Calculated properties

* Nb3Rb2Cl9 [C2/m, no. 12], at 300 kelvin: r2SCAN+rVV10 lattice thermal conductivity within one 100 nm grain (a) 0.49 W/(m K), lattice thermal conductivity within one 100 nm grain (b) 0.28 W/(m K), lattice thermal conductivity within one 100 nm grain (c) 0.40 W/(m K)
* BaPt2S3 [P41212]: r2SCAN meta-GGA largest longitudinal e 0.00 C/m², largest longitudinal d 0.0 pC/N, largest shear d 0.1 pC/N, size of hydrostatic d 0.0 pC/N, largest longitudinal g 0.0 mV m/N, largest thickness coupling k2 0.0 %
* TaKB2O6 [Pmn21, no. 31], conduction-band electrons: r2SCAN+SOC Seebeck coefficient at 600 K (doping 1e+18 per cm³) -654 μV/K, Seebeck coefficient at 600 K (doping 1e+19 per cm³) -456 μV/K, Seebeck coefficient at 600 K (doping 1e+20 per cm³) -264 μV/K, Seebeck coefficient at 600 K (doping 1e+21 per cm³) -105 μV/K
* ZnGeAsP [I212121], at 600 K: r2SCAN meta-GGA frequency below which heat is carried (50%) 46 cm-1, frequency below which heat is carried (90%) 103 cm-1
* CuF3 (copper trifluoride) [P6322, no. 182], at 600 kelvin: r2SCAN meta-GGA lattice thermal conductivity 7.0 W/(m K), isotopically pure lattice thermal conductivity 7.1 W/(m K), lattice thermal conductivity in 100 nm grains 5.5 W/(m K), lattice thermal diffusivity 1.9 mm²/s, isochoric heat capacity 3.75 MJ/(m³ K), heat capacity weighted anharmonic linewidth percent of frequency 2.5
* SnAu2BaSeS3 [P1, no. 1]: r2SCAN+rVV10 and r2SCAN largest longitudinal e 0.13 C/m², largest longitudinal d 8.0 pC/N, largest shear d 14.0 pC/N, size of hydrostatic d 1.2 pC/N, largest longitudinal g 71.1 mV m/N, largest thickness coupling k2 0.4 %
* CeSrK2Se4 [P2/m, no. 10], at 300 kelvin: r2SCAN+rVV10 lattice thermal conductivity 3.3 W/(m K), isotopically pure lattice thermal conductivity 3.3 W/(m K), lattice thermal conductivity in 100 nm grains 2.6 W/(m K), lattice thermal diffusivity 2.5 mm²/s, isochoric heat capacity 1.30 MJ/(m³ K), heat capacity weighted anharmonic linewidth percent of frequency 1.3
* Ca4P2Se [Fd-3m, no. 227], p-type transport: HSE06+SOC Seebeck coefficient at 900 K (doping 1e+18 per cm³) 864 μV/K, Seebeck coefficient at 900 K (doping 1e+19 per cm³) 666 μV/K, Seebeck coefficient at 900 K (doping 1e+20 per cm³) 467 μV/K, Seebeck coefficient at 900 K (doping 1e+21 per cm³) 266 μV/K
* Ba4OCl6 (barium oxide chloride) [P63mc, no. 186], conduction-band electrons: r2SCAN+SOC highest power factor over relaxation time (300 K) 8.8 ×10¹⁰ W/(m K² s), highest power factor over relaxation time (600 K) 22 ×10¹⁰ W/(m K² s), highest power factor over relaxation time (900 K) 30 ×10¹⁰ W/(m K² s)
* BaSi6N8 [Imm2, no. 44]: r2SCAN meta-GGA elastic constant (C44) 84.0 GPa, elastic constant (C55) 145 GPa, elastic constant (C66) 97.8 GPa
* Cr3InMn2Se8 [R-3m, no. 166], at 600 kelvin: r2SCAN meta-GGA lattice thermal conductivity (a) 3.2 W/(m K), lattice thermal conductivity (b) 3.2 W/(m K), lattice thermal conductivity (c) 3.2 W/(m K)
* IrBa2O4 [P4/mmm, no. 123]: r2SCAN meta-GGA formation energy -2.12 eV/atom
* TbLiO2 [Pnma, no. 62]: r2SCAN meta-GGA highest phonon frequency 704 cm-1, highest longitudinal phonon frequency at gamma 704 cm-1, mean phonon frequency 335 cm-1, Debye temperature of the mean phonon frequency 642 K, widest phonon gap 0 cm-1, zero point energy 62.2 meV/atom
* BaAg [Pnma]: r2SCAN meta-GGA resistivity at 300 K (a) 60 μΩ cm, resistivity at 300 K (b) 41 μΩ cm, resistivity at 300 K (c) 56 μΩ cm
* cubic Laves phase SrPd2 [Fd-3m]: r2SCAN meta-GGA plasma energy 2.9 eV, root mean square Fermi speed 0.47 ×10⁶ m/s, states of both spins at Fermi level 0.29 per eV per atom, electron phonon coupling lambda 0.14, transport electron phonon coupling 0.13, phonon energy below which half of the transport coupling lies 11 meV
* 2H-BaCoO3 [P63/mmc]: r2SCAN+U site moments (Co) 0.97 μB [expt.: ordered moment 0.53 μB (for Co, by neutron diffraction, on a powder)]
* As4Se2S3 [C2/c, no. 15]: r2SCAN+rVV10 and r2SCAN strongest Raman line 227 cm-1, strongest Raman line percent of area 20, strongest Raman line efficiency 19000 ×10⁻⁹ per cm per sr, total Raman efficiency 94000 ×10⁻⁹ per cm per sr, mean electronic permittivity 8.65
* L21 InCu2Sc: r2SCAN meta-GGA plasma energy 5.0 eV, root mean square Fermi speed 0.63 ×10⁶ m/s, states of both spins at Fermi level 0.39 per eV per atom, electron phonon coupling lambda 0.29, transport electron phonon coupling 0.32, phonon energy below which half of the transport coupling lies 12 meV
* RuPtSrO6 [P312, no. 149]: r2SCAN meta-GGA (remark: without LO-TO splitting) highest zone-center phonon 666 cm-1
* ordered SrTe0.25Se0.75 [P2/c, no. 13], at 600 kelvin: r2SCAN+rVV10 lattice thermal conductivity within one 100 nm grain (a) 2.4 W/(m K), lattice thermal conductivity within one 100 nm grain (b) 2.2 W/(m K), lattice thermal conductivity within one 100 nm grain (c) 2.4 W/(m K)
* titanite-type AlCaSiO4F: r2SCAN meta-GGA rms displacement along one axis at 0 K (Ca) 0.050 Å, rms displacement along one axis at 0 K (Al) 0.042 Å, rms displacement along one axis at 0 K (Si) 0.039 Å, rms displacement along one axis at 0 K (O) 0.053 Å, rms displacement along one axis at 0 K (F) 0.054 Å
* Pd2La2O7 [Fd-3m, no. 227]: r2SCAN meta-GGA mean on site force constant (La) 212 N/m, mean on site force constant (Pd) 457 N/m, mean on site force constant (O) 179 N/m
* KCr3S5 [C2/m], at 300 K: r2SCAN meta-GGA lattice thermal conductivity (a) 2.6 W/(m K), lattice thermal conductivity (b) 11 W/(m K), lattice thermal conductivity (c) 4.8 W/(m K)
* BaZr(BO3)2 (barium zirconium borate) [R-3c, no. 167], conduction-band electrons: HSE06+SOC Seebeck coefficient at 900 K (doping 1e+18 per cm³) -700 μV/K, Seebeck coefficient at 900 K (doping 1e+19 per cm³) -502 μV/K, Seebeck coefficient at 900 K (doping 1e+20 per cm³) -307 μV/K, Seebeck coefficient at 900 K (doping 1e+21 per cm³) -135 μV/K